DFT results

According to r2SCAN+rVV10, LiCrTe2 (P-3m1) has a largest atomic moment of 3.18 μB, a magnetisation of 0.00 T and a lead of parallel spins over the best other order of -3 meV per magnetic atom. Measurements on it find an ordered moment of 2.36 μB (for Cr, 4 K, neutron powder diffraction).

At the r2SCAN+rVV10 level, Na2Mg7C18Cl16 (P-3m1) shows a net moment of 0.00 μB per atom.

At the DFT (r2SCAN) level, Cs4BS2I3 (P4/mmm) (no spin) shows a volume of 43.9 Å³ per atom.

At the DFT (r2SCAN) level, caustic potash (Cmc2_1) shows a net moment of 0.00 μB per atom.

According to DFT (r2SCAN), Eu2AlO3N (I4mm) has a density of 7.80 g/cm³, a cohesive energy of 5.72 eV/atom and a states at Fermi level of 0.60 per eV per atom.

According to DFT (r2SCAN), Ba5Bi2O9Cl2 (R32) has a net moment of 0.00 μB per atom.

According to r2SCAN+U, LaMnSbO6 (P312) has an energy of formation of -2.44 eV per atom.

According to DFT (r2SCAN), Ba2Au (R-3m) has an energy of formation of -0.55 eV per atom.

At the DFT (r2SCAN) level, ReCoOsIr5 (P4/nmm) shows a largest atomic moment of 2.05 μB and a lead of parallel spins over the best other order of -2 meV per magnetic atom.

According to r2SCAN+rVV10, BiPdO2Br (I4mm) has a volume of 17.8 Å³ per atom.

At the DFT (r2SCAN) level, FeCoSi (Pnma) shows a density of 7.17 g/cm³, an energy above competing phases of 128 meV/atom, a cohesive energy of 4.95 eV/atom and a states at Fermi level of 0.64 per eV per atom.

According to DFT (r2SCAN), BN (P-6m2) has a largest atomic moment of 0.09 μB, a magnetisation of 0.01 T, a size of the spin polarisation at Fermi level of 27 % and a lead of parallel spins over the best other order of 34.9 meV per magnetic atom.

At the r2SCAN+rVV10 level, Mg2ZrI6 (P3m1) (remark: the crystal is unstable) shows an energy to give off solid I of 1.40 eV per I atom.

At the DFT (r2SCAN) level, HgCd3Bi4 (P2_1) shows a density of 8.86 g/cm³, an energy above competing phases of 37 meV/atom, a cohesive energy of 1.56 eV/atom and a states at Fermi level of 0.082 per eV per atom.

According to DFT-PBE, cobalt monoaluminide (P2_13) has a density of 5.89 g/cm³, an energy above competing phases of 168 meV/atom, a cohesive energy of 4.65 eV/atom and a states at Fermi level of 0.65 per eV per atom. In the lab, CoAl (Pm-3m) shows a density of 6.1 g/cm³.

According to DFT (r2SCAN), Pa2Au2In (P4/mbm) has an energy of formation of -0.34 eV per atom.

At the DFT-PBEsol level, RuReO4 (Pc) shows an energy of formation of -1.35 eV per atom.

At the DFT (r2SCAN) level, CaCu6O8 (Fm-3m) shows an energy of formation of -1.03 eV per atom.

At the DFT (r2SCAN) level, Sr3CaMn2FeO10 (I4mm) shows a volume of 11.6 Å³ per atom.

At the DFT-PBE level, CsFeS2 (Immm) shows a volume of 29.8 Å³ per atom. In the lab, CsFeS2 (Immm) shows a volume of 28.79 Å³/atom (diffraction).

At the r2SCAN+rVV10 level, α-strontium carbodiimide shows a volume of 16.4 Å³ per atom. Experimentally, SrCN2 (R-3m) has a volume of 17.12 Å³/atom (293 K, diffraction).

According to r2SCAN+U, LiFeNbO4 (Imm2) has an energy of formation of -2.42 eV per atom.

According to r2SCAN+rVV10, RbTlTe (P4/nmm) has a volume of 40.5 Å³ per atom.

At the r2SCAN+U level, CoCrO(PO4) (P4_122) shows a largest altermagnetic splitting of 0.33 eV, a mean altermagnetic splitting of 0.070 eV and a lead of the best altermagnetic order over the best other of 5.5 meV per magnetic atom.

According to DFT (r2SCAN), MgFe2P2 (I4/mmm) has a bulk modulus of 108 GPa.

According to r2SCAN+U, Rb3Co2O5 (Ama2) has a volume of 19.8 Å³ per atom.

According to DFT (r2SCAN), Ni3O2(OH)4 (C2/m) has a density of 4.60 g/cm³, an energy above competing phases of 33 meV/atom and a cohesive energy of 4.16 eV/atom. Experimentally, Ni3O2(OH)4 (phase not stated) has a density of 3.91 g/cm³ (powder, X-ray density from hexagonal layer-structure cell, X-ray diffraction).

According to DFT (r2SCAN), antimonic oxide (C2/c) has a net moment of 0.00 μB per atom.

According to hybrid DFT (HSE06), Cr3F8 (P-1) has a net moment of 0.36 μB per atom.

According to DFT (r2SCAN), LaCuSnS3 (P21/m) has an electronic permittivity by r2SCAN of 9.86.

At the DFT (r2SCAN) level, W6Co7 (R-3m) shows an energy of formation of 0.10 eV per atom.

According to the RPA on the volume (on PBEsol's orbitals), Li2SO4·H2O (P2_1) has a volume by the RPA of 10.25 Å³ per atom. In the lab, it shows a volume of 10.33 Å³/atom (diffraction).